How well do first-principles methods describe Cd3(SeO3)2(SeO4) (P21)?

### Band gap
| source | value | notes |
|---|---|---|
| hybrid DFT (HSE06) | 4.97 eV | calculated |
| r²SCAN+D3(BJ) | 3.76 eV | calculated |
| WC | 3.18 eV | calculated |
| DFT-PBE | 3.21 eV | calculated |
| r²SCAN+D4 | 3.76 eV | calculated |
| PBE0@PBE | 5.67 eV | calculated |
| DFT-PBEsol | 3.16 eV | calculated |
| HSE06@PBE | 4.89 eV | calculated |
| DFT (r2SCAN) | 3.93 eV | calculated |
| expt. | 4.39 eV | 298 K, UV-vis diffuse reflectance |

### Volume
| source | value | notes |
|---|---|---|
| DFT-PBEsol | 14.34 Å³/atom | calculated |
| MACE-MPA-0+D3(BJ) (machine-learned potential) | 14.56 Å³/atom | calculated |
| PET-MAD-S 1.6 (machine-learned potential) | 14.33 Å³/atom | calculated |
| DFT (r2SCAN) | 14.38 Å³/atom | calculated |
| expt. | 14.24 Å³/atom | 293 K, diffraction |